At the hybrid DFT (HSE06) level, Cs3Au2I in Immm shows an atomic volume of 54.9 A^3/atom.

At the PET-OMAD-S (machine-learned potential) level, Na4AuBr3 in Cmmm shows an atomic volume of 26.3 A^3/atom.

According to DFT (PBEsol), AlBAs2 in R3m (biaxial ε∥ = +1%, (0001) plane) has an atomic volume of 18.5 A^3/atom.

At the DFT (r2SCAN) level, SrAg2Se2 in P-3m1 shows an atomic volume of 24.8 A^3/atom.

According to PET-OMat-S (machine-learned potential), cubic CdS in F-43m (+0.5% uniaxial deformation along [001]) has an atomic volume of 26.2 A^3/atom. Measurements on unstrained CdS (F-43m) find a volume of 24.81 Å³/atom (diffraction).

At the hybrid DFT (HSE06) level, Sc2MoAlGa2 in C2/m shows an atomic volume of 17.7 A^3/atom.

At the HSEsol level, MgZn5O6 in P-3m1 (under 3 GPa pressure) shows an atomic volume of 9.3 A^3/atom.

According to SCAN+rVV10, Zr3N2 in R-3m has an atomic volume of 14.5 A^3/atom.

According to DFT (PBEsol), Ru2Cu3 in I4/mmm has an atomic volume of 12.3 A^3/atom.

According to PET-MAD-S 1.6 (machine-learned potential), Cd3ZnS2Te2 in P3m1 (at 1.5 GPa) has an atomic volume of 27.6 A^3/atom.

According to DFT (LDA), ZrTaC in R3m has an atomic volume of 14.8 A^3/atom.

According to DFT (PBEsol), CuGe2Sb3 in Imm2 has an atomic volume of 27.4 A^3/atom.

At the hybrid DFT (HSE06) level, WV2TaC4 in R3m shows an atomic volume of 9.7 A^3/atom.

According to DFT (PBEsol), Li2TlI3 in P-4m2 (under 4 GPa pressure) has an atomic volume of 28.2 A^3/atom.

At the SevenNet-0 (machine-learned potential) level, RbYIn2I6 in R3 shows an atomic volume of 51.0 A^3/atom.

According to MACE-MPA-0+D3(BJ) (machine-learned potential), Sr2ZnCdO2Te2 in Cm has an atomic volume of 24.3 A^3/atom.

According to PBEsol+D3(BJ), Ga2PAs in Cm has an atomic volume of 21.2 A^3/atom.

According to SCAN, MgTiIrGa in F-43m has an atomic volume of 14.6 A^3/atom.

At the r²SCAN+rVV10 level, zeta′-Au5Sn (under 5 GPa pressure) shows an atomic volume of 17.5 A^3/atom. As measured, Au5Sn (R32) at ambient pressure has a volume of 17.88 Å³/atom (diffraction).

According to PET-OMAD-S (machine-learned potential), Zr4AlGe in I422 has an atomic volume of 19.8 A^3/atom.

At the PET-OMat-S+D3(BJ) (machine-learned potential) level, chalcopyrite BeGeAs2 shows an atomic volume of 19.5 A^3/atom.

At the DFT (r2SCAN) level, Hf2InN in P63/mmc (biaxial ε∥ = +1%, (11-20) plane) shows an atomic volume of 17.0 A^3/atom.

At the vdW-DF-cx level, ZrAgGa in F-43m shows an atomic volume of 20.1 A^3/atom.

According to DFT (PBEsol), SnGe5S2Te4 in Cm (-2% uniaxial deformation along [100]) (remark: doubtful: the cells may differ in a second way, such as a distortion that only some of them made, so their differences needn't come from the stated change) has an atomic volume of 24.8 A^3/atom.